When AlNi₅B₂ in Immm, orthorhombic is calculated with r²SCAN, the Ni 3d PDOS at EF (states/eV/Ni atom) is 0.44, the Al 3p PDOS at EF (states/eV/Al atom) is 0.36 and the B 2p PDOS at EF (states/eV/B atom) is 0.23.
When Ca2TiTaO6 in P21/m is calculated with r2SCAN+U, the electron effective mass along [101] is 0.60 mₑ and the electron effective mass along [010] is 0.62 mₑ.
We ran r2SCAN+rVV10 on C16H13ClINO in P-1 and found that its DOS effective mass md* of the conduction band is 6.1 mₑ, its NC (300 K) is 3.8e+20 cm⁻³, its energy separation between the two lowest conduction bands is 0.03 eV, its effective mass of holes is 4.8 mₑ, its hole density-of-states effective mass is 4.3 mₑ and its effective DOS Nv (T = 300 K) is 2.3e+20 cm⁻³.
When Sm₂BaS₄ in Pnma, orthorhombic is calculated with r2SCAN+rVV10, the DOS effective mass md* of the conduction band is 0.59 mₑ, the NC (300 K) is 1.1e+19 cm⁻³, the energy separation between the two lowest conduction bands is 0.25 eV, the effective mass of holes is 1.1 mₑ, the hole density-of-states effective mass is 1.4 mₑ and the effective DOS Nv (T = 300 K) is 4.1e+19 cm⁻³.
We ran r²SCAN on Fe₂Mo₃N in P4₁32, cubic and found that its principal EFG component Vzz at the N site is -0.04 ×10²¹ V/m².
When InBeRbF₄ in P2₁/m, monoclinic is calculated with r²SCAN, the electron effective mass along [010] is 0.53 mₑ, the electron effective mass along [100] is 0.88 mₑ and the electron effective mass perpendicular to the ab plane is 8.4 mₑ.
We ran r²SCAN on copper(III) oxide in Ia-3, cubic and found that its computed energy band gap is 0.0 eV.
We ran r²SCAN on AlMgRbH₆ in Imma, orthorhombic and found that its volume is 12 Å³/atom.
We ran r²SCAN on NiFe₂Mo in P4/mmm, tetragonal and found that its mean Mo Bader volume is 13.6 Å³, its mean Fe Bader volume is 11.2 Å³ and its mean Ni Bader volume is 11.8 Å³.
We ran HSE06 on Ba3Ga2O6 in I4/mmm and found that its computed energy band gap is 2.4 eV.
We ran r²SCAN on RuInSbO₆ in P4₂nm, tetragonal and found that its largest spin magnetic moment in an atom-centered sphere is 1.15 μ_B and its ΔE (lowest non-altermagnetic order minus lowest altermagnetic order) is -5.9 meV per magnetic atom.
When UMnRbSe₃ in Cmcm, orthorhombic is calculated with r2SCAN+rVV10, the Mn 3d PDOS at EF (states/eV/Mn atom) is 0.24, the U 6d PDOS at EF (states/eV/U atom) is 0.29, the U 5f PDOS at EF (states/eV/U atom) is 0.52 and the Se 4p PDOS at EF (states/eV/Se atom) is 0.035.
We ran r²SCAN on KYbC₂O₆ in C2/c, monoclinic and found that its mean K Bader volume is 18.8 Å³, its mean Yb Bader volume is 12.0 Å³, its mean C Bader volume is 3.1 Å³ and its mean O Bader volume is 15.0 Å³.
We ran r2SCAN+rVV10 on Tl4SnTe3 in I4/mcm and found that its dNN(Tl–Te) is 3.15 Å and its dNN(Sn–Te) is 3.26 Å.
We ran r2SCAN+rVV10 on Bi₂SnLa₄ in I-42d, tetragonal and found that its La magnetic moment is 0.19 μ_B and its Sn magnetic moment is -0.05 μ_B.
When the 121Sb Mössbauer parameters of CuLaSrSbO₆ in Pc, monoclinic is calculated with r²SCAN, the chemical isomer shift of antimony with respect to InSb is 7.76 mm/s, the Sb quadrupole coupling constant is 3.62 mm/s, the principal EFG component Vzz at the Sb site is -8.26 ×10²¹ V/m² and the ηQ(Sb) is 0.19.
We ran r²SCAN on CuPt₁₄Mn in P4/mmm, tetragonal and found that its occupation n_3d per Mn atom is 5.5, its centre of gravity of the occupied Mn 3d states with respect to the Fermi energy is -2.88 eV, its occupation n_5d per Pt atom is 9.0, its centre of gravity of the occupied Pt 5d states with respect to the Fermi energy is -3.41 eV, its occupation n_3d per Cu atom is 9.7 and its centre of gravity of the occupied Cu 3d states with respect to the Fermi energy is -2.25 eV.
When CoFrO₂ in Cmcm, orthorhombic is calculated with r2SCAN+U, the abs(m_spin) on Co (SOC) is 1.72 μ_B.
We ran r²SCAN on Zn₂AuMg₆ in P-3m1, trigonal and found that its hyperbolic bandwidth is 0.00 eV and its ⟨ε2^inter⟩ (800–2500 nm) is 69.
When Cd₃PI₂Br in Pm, monoclinic is calculated with r2SCAN+rVV10, the occupation n_4p per Br atom is 5.7 and the bromine 4p band centre (filled states only, valence band top at zero) is -2.95 eV.
When Pd₂NbHf₃ in P4/mmm, tetragonal is calculated with r²SCAN, the Hf 5d PDOS at EF (states/eV/Hf atom) is 1.00, the Nb 4d PDOS at EF (states/eV/Nb atom) is 1.38 and the Pd 4d PDOS at EF (states/eV/Pd atom) is 0.34.
We ran r²SCAN on face-centered cubic potassium and found that its modulus of elasticity in shear is 1.2 GPa, its Young's modulus is 3.1 GPa, its Poisson ratio is 0.35, its crystal density is 0.85 g/cm^3, its bulk modulus of elasticity is 3.4 GPa and its universal anisotropy index (5G_V/GR + KV/KR − 6) is 9.4. Experiment gives K (Im-3m) a bulk modulus of 3.2 GPa (experimental value quoted from Kittel's table). Experiment gives K (bcc, Im-3m) a Young's modulus of 3.53 GPa (90 K), a Poisson's ratio of 0.35 (polycrystal, derived from measured elastic moduli) and a density of 0.86 g/cm³. Experiment gives K (phase not stated) a shear modulus of 1.3 GPa (90 K, low reliability).
When BaRh2(SeO3)4 in P2/c is calculated with HSE06, the computed lowest direct bandgap is 3.40 eV and the computed band gap in the presence of spin-orbit coupling is 3.39 eV.
When FeCo₇Ca₄Sr₄O₂₄ in Cm, monoclinic is calculated with HSE06, the largest sphere-integrated Fe moment magnitude is 3.19 μ_B, the largest sphere-integrated Co moment magnitude is 2.77 μ_B and the largest sphere-integrated O moment magnitude is 0.19 μ_B.